{"compound": "SrSiO₃", "space_group": "Pm3̄m", "system": "Bi(Sr), on 1 of 8 sublattice sites", "method": "HSEsol", "calculated largest spacing between adjacent energy levels near the Fermi level [eV]": 4.314, "calculated electronic gap between occupied and empty levels [eV]": 0.000}
{"compound": "MgMn₂P₂O₈F₂", "space_group": "P1", "system": "V(F)× (next to 2 Mn), 30-site supercell", "method": "DFT-LDA", "remark": "doubtful", "calculated largest spacing between adjacent energy levels near the Fermi level [eV]": 0.331}
{"compound": "fergusonite YTaO₄", "space_group": "C2/c", "method": "revPBE0", "calculated largest spacing between adjacent energy levels near the Fermi level [eV]": 6.495, "calculated electronic gap between occupied and empty levels [eV]": 6.495, "measured": "band gap = 5.0 eV (transmittance)"}
{"compound": "GaI₂ (gallium iodide)", "space_group": "C2/m", "method": "rVV10", "calculated largest spacing between adjacent energy levels near the Fermi level [eV]": 1.030, "calculated electronic gap between occupied and empty levels [eV]": 1.030}
{"compound": "In₇P₂As₄Sb", "space_group": "Cm", "system": "Ga(In) (site 7 of 7), on 1 of 21 sublattice sites", "method": "B3PW91", "remark": "doubtful: the k-mesh, or the interpolation on it, may be too coarse", "calculated largest spacing between adjacent energy levels near the Fermi level [eV]": 0.566, "calculated electronic gap between occupied and empty levels [eV]": 0.566}
{"compound": "LiMgInO₃ (lithium magnesium indium oxide)", "space_group": "Imm2", "system": "S(O) (site 3 of 3), on 1 of 15 sublattice sites", "method": "B3PW91", "calculated largest spacing between adjacent energy levels near the Fermi level [eV]": 3.938, "calculated electronic gap between occupied and empty levels [eV]": 3.938}
{"compound": "Sn₃S₄Se₂", "space_group": "P3m1", "system": "Sb(Se) (site 1 of 2), on 1 of 14 sublattice sites", "method": "r2SCAN+D3(BJ)", "calculated largest spacing between adjacent energy levels near the Fermi level [eV]": 0.447, "calculated electronic gap between occupied and empty levels [eV]": 0.000}
{"compound": "InAl₇P₄As₄", "space_group": "Pm", "system": "As(P)× (site 4 of 4), 32-site supercell", "method": "r²SCAN", "calculated largest spacing between adjacent energy levels near the Fermi level [eV]": 1.931, "calculated electronic gap between occupied and empty levels [eV]": 1.931}